DFT results

Crystal, Symmetry, System, Method, Result, expt.
SiGe, P3m1, at 3 GPa, DFT-LDA, volume 19.9 Å^3/atom, -
Fr2NbSeBr5, I4mm, -, HSE06 hybrid DFT, average electron effective mass 1.75 mₑ, -
In2Ga3P2As3, Imm2, +2% biaxial strain in the (001) plane, PET-MAD-S 1.6 (machine-learned potential), total energy per atom referenced to zero strain 5.762 meV per atom; direction-averaged in-plane stress σ_ip (positive for tension) 1.863 GPa, -
Sc2ZrO, Cmmm, -, BEEF-vdW, electronic DOS in a window of about ±0.2 eV centered on the Fermi energy 0.981 states/eV per atom; mean Fermi speed 2.797 10⁵ m/s, -
InGaPSb, P3m1, -, HSE06 hybrid DFT, electronic DOS in a window of about ±0.2 eV centered on the Fermi energy 0.066 states/eV per atom, -
Cu2ZnAsS4, I-42m, -, GGA-PBEsol, lowest zone-centre optic mode frequency (negative when imaginary) 77.60 cm-1, -
K4NaAg3O4 (potassium sodium silver oxide), I-42m, -, r2SCAN meta-GGA, average electron effective mass 0.33 mₑ, -
Lu2IrNi3 intermetallic, R-3m, -, HSE06 hybrid DFT, volume 15.2 Å^3/atom, -
beta-NaFeO2-type MgSiN2, -, under biaxial strain of +0.75% in the (100) plane, HISS, computed E_gap 6.40 eV, "unstrained MgSiN2 (wurtzite-type superstructure, orthorhombic, Pna21): band gap 5.6 eV (powder, X-ray absorption and emission spectroscopy)"
Hf2SSe2Te, P3m1, +0.75% uniaxial strain along [11-20], BEEF-vdW, electronic DOS in a window of about ±0.2 eV centered on the Fermi energy 0.221 states/eV per atom; total energy per atom referenced to zero strain 0.325 meV per atom; uniaxial tensile stress (negative in compression) 0.628 GPa, -
Si2GeSn, Cm, -, r2SCAN meta-GGA, EPC constant λ 0.696; electron MFP at room temperature 7.774 nm, -
Al5N2SbP2, Cm, -, HISS, volume 16.6 Å^3/atom, -